crystal & symmetry & system & method & remark & result & experiment \\
\hline
Sn$_{3}$GeRuP$_{4}$ & P1 & - & LAK & - & effective mass of electrons 0.27 m₀ & - \\
Lu$_{2}$TeS & R$\bar{3}$m & - & r²SCAN+rVV10+SOC & - & volume 22.8 Å³ per atom & - \\
SrTiV$_{2}$O$_{8}$ & P$\bar{3}$m1 & - & PET-MAD-S 1.6 (machine-learned potential) & - & Voigt–Reuss–Hill shear modulus 33.58 GPa; isotropic Young's modulus in the Voigt–Reuss–Hill (VRH) scheme 87.95 GPa; stiffness matrix element C11 152.5 GPa; stiffness matrix element C12 76.23 GPa; stiffness matrix element C13 39.79 GPa; stiffness matrix element C33 103.2 GPa & - \\
Z phase (NbCrN) & - & +2% uniaxial strain along [001], other dimensions held & DFT-LDA & - & DOS within ~0.2 eV of E$_{F}$ 0.366 states/eV per atom; total energy per atom referenced to zero strain 6.977 meV atom⁻¹; uniaxial normal stress (compression negative) 10.46 GPa & - \\
Y$_{6}$Zn$_{4}$GaSn & C2/m & - & r2SCAN meta-GGA & - & mean distance between the tin site and the 8 closest atoms 3.175 Å & - \\
WCuAl & Fmmm & - & r²SCAN+rVV10 & - & volume 14.1 Å³ per atom & - \\
Na$_{2}$TlBiBr$_{6}$ & R3 & - & DFT (PBEsol) & doubtful & effective mass of electrons 1.03 m₀ & - \\
MgCdS$_{2}$ & P$\bar{4}$m2 & -1.2% biaxial strain in the (001) plane & DFT (PBEsol) & - & volume 23.4 Å³ per atom & - \\
NaAgAu2Se2 & C2/m & - & r²SCAN+D3(BJ)-ATM & - & E$_{form}$ -0.36 eV per atom & - \\
LaYV2O8 & I-4 & -1% biaxial strain in the (100) plane & DFT (PBEsol) & - & total energy per atom referenced to zero strain 1.465 meV atom⁻¹; mean in-plane stress (negative in compression) -1.898 GPa & - \\
MgTi$_{2}$Pd$_{3}$ & P4/mmm & on the lattice of MgSc2Pd3 & HISS & doubtful: the cell isn't fully relaxed & net magnetic moment μ 0.44 μB per atom & - \\
In$_{3}$B$_{2}$As$_{5}$ & I$\bar{4}$m2 & - & PET-MAD-S 1.6 (machine-learned potential) & without LO-TO splitting & highest-frequency Γ mode without LO–TO splitting 601 cm⁻¹ & - \\
SrNiMnZn & R3m & - & r2SCAN meta-GGA & - & ρ 5.131 g cm⁻³; ⟨d$_{NN}$⟩ 2.640 Å; unit cell dimension a 4.271 Å; c 16.39 Å; mean distance between the manganese site and the 6 closest atoms 2.557 Å & - \\
AlN & P42/mnm & +1.5% uniaxial strain along [110] & HSE06 hybrid DFT & - & calculated smallest direct gap 5.194 eV & AlN (F-43m): smallest direct gap = 5.93 eV (film, spectroscopic ellipsometry) \\
Ti$_{5}$VCN$_{5}$ & P3m1 & - & r2SCAN meta-GGA & - & ρ 5.460 g cm⁻³; ⟨d$_{NN}$⟩ 2.103 Å; unit cell dimension a 2.991 Å; c 14.62 Å; mean distance between the vanadium site and the 6 closest atoms 2.086 Å & - \\
Ti$_{2}$CuPtGa$_{2}$ & P$\bar{6}$m2 & - & SevenNet-l3i5 (machine-learned potential) & - & E$_{form}$ -0.59 eV per atom & - \\
RuSn$_{2}$ & I4/mcm & -1% biaxial strain in the (110) plane & HISS & - & DOS within ~0.2 eV of E$_{F}$ 0.421 states/eV per atom; total energy per atom referenced to zero strain 3.602 meV atom⁻¹; mean in-plane stress (negative in compression) -3.014 GPa & - \\
Ba$_{2}$GaAl & R3m & - & PET-OMAD-S (machine-learned potential) & - & E$_{form}$ -0.32 eV per atom & - \\
CaIrGa3 & I4mm & - & HSE06 hybrid DFT & - & DOS within ~0.2 eV of E$_{F}$ 0.410 states/eV per atom & - \\
DyTi$_{2}$Co$_{2}$ & I4/mmm & -1.5% uniaxial strain along [100] & r2SCAN meta-GGA & - & volume 16.7 Å³ per atom & - \\
Sn$_{2}$Ge$_{5}$C & Cmm2 & - & DFT (PBEsol) & - & longitudinal acoustic velocity (polycrystalline average) 4.568 km s⁻¹; polycrystalline shear wave velocity 2.524 km s⁻¹; Debye temperature from elastic constants 297.7 K & - \\
Cd8SSe7 & P3m1 & - & r2SCAN meta-GGA & - & volume 28.4 Å³ per atom & - \\
NiCuTe & F$\bar{4}$3m & -3% biaxial strain in the (001) plane, other dimensions held & PET-OMat-S (machine-learned potential) & - & total energy per atom referenced to zero strain 21.99 meV atom⁻¹; mean in-plane stress (negative in compression) -7.532 GPa & - \\
Ta$_{2}$WB$_{2}$ & P4/mbm & - & HSE06 hybrid DFT & doubtful: it includes the strain energy of another functional's geometry & E$_{form}$ -0.79 eV per atom & - \\
SrAg$_{2}$Ga & R$\bar{3}$m & -1.6% uniaxial strain along [1-100] & SevenNet-0 (machine-learned potential) & - & lowest optical phonon frequency at Γ (imaginary shown as negative) 56.27 cm⁻¹ & - \\
Cs$_{3}$LuBrCl$_{5}$ & P1 & - & HISS & - & volume 38.8 Å³ per atom & - \\
Ba$_{2}$ZrNbO$_{6}$ & Fm$\bar{3}$m & - & SevenNet-0 (machine-learned potential) & - & lowest optical phonon frequency at Γ (imaginary shown as negative) 88.09 cm⁻¹ & - \\
Cd$_{2}$ZnSeTe$_{2}$ & I$\bar{4}$m2 & - & PBEsol+D3 & - & volume 29.0 Å³ per atom & - \\
SrPdZn3 & I4mm & - & HSE06 hybrid DFT & - & volume 20.8 Å³ per atom & - \\
PoCl & C2/m & +2.25% biaxial strain in the (001) plane & r²SCAN+D3(BJ) & - & volume 31.9 Å³ per atom & - \\
V$_{4}$AuSnC$_{2}$ & P$\bar{6}$m2 & - & DFT (PBEsol) & - & bulk modulus K 191 GPa & - \\
HfSiO4 & I41/amd & -1% biaxial strain in the (100) plane & r²SCAN+SOC & - & total energy per atom referenced to zero strain 3.967 meV atom⁻¹; mean in-plane stress (negative in compression) -6.016 GPa & - \\